Calculated properties

Within HSE06 hybrid DFT, HfMoC [Fmmm] is found to have an atomic volume of 12.9 A^3/atom.
Within HSE06 hybrid DFT, CsRbK2BeAs2 [R3m] is found to have an atomic volume of 38.3 A^3/atom.
GaSbS2 [P2/c] was studied in HSE06 hybrid DFT, where its atomic volume equals 21.7 A^3/atom.
Within HSE06 hybrid DFT, Au2AgNiIn2 [C2] (+3% biaxial strain in the (010) plane) (remark: doubtful: it relaxed to a cell whose proportions differ from the given one's by over 8%) is found to have an atomic volume of 17.2 A^3/atom.
Within TPSS, Ga2Se2Te [I41md] (ε_biax = -4.5% in the (110) plane) is found to have an atomic volume of 28.0 A^3/atom. Experimentally, unstrained Ga2Se2Te (I41md) has a volume of 28.26 Å³/atom (diffraction).
Within HSE06 hybrid DFT, Sc4HfTiIr6 [C2/m] (ε_biax = -0.5% in the (100) plane) is found to have an atomic volume of 16.3 A^3/atom.
SrCaIr2Fe2Ge4 [C222] was studied in HSE06 hybrid DFT, where its atomic volume equals 18.4 A^3/atom.
Within DFT (PBEsol), LaTi2Rh2 [Fmmm] (remark: doubtful: it relaxed to a cell whose proportions differ from the given one's by over 8%) is found to have an atomic volume of 19.3 A^3/atom.
Within DFT (PBEsol), Sr3CaMg2Se6 [C2] is found to have an atomic volume of 25.9 A^3/atom.
Within DFT-LDA, OsAlO4 [P21/c] is found to have an atomic volume of 9.6 A^3/atom.
Ag2NiSnS4 [Fmm2] was studied in PET-OMat-S (machine-learned potential), where its atomic volume equals 22.4 A^3/atom.
Within r2SCAN meta-GGA, Al4NP3 [Amm2] (ε_biax = +0.75% in the (001) plane) is found to have an atomic volume of 17.7 A^3/atom.
MgZrF6 [R-3] was studied in revPBE0+SOC, where its atomic volume equals 16.3 A^3/atom.
Within r2SCAN meta-GGA, NbPtCu4 [F-43m] (+1.6% biaxial strain in the (110) plane) is found to have an atomic volume of 13.1 A^3/atom.
Within HSE06 hybrid DFT, LaNi2As2 [Fmmm] is found to have an atomic volume of 16.9 A^3/atom.
Within r2SCAN meta-GGA, CdSiN2 [I-42d] (at a pressure of 2 GPa) is found to have an atomic volume of 11.7 A^3/atom.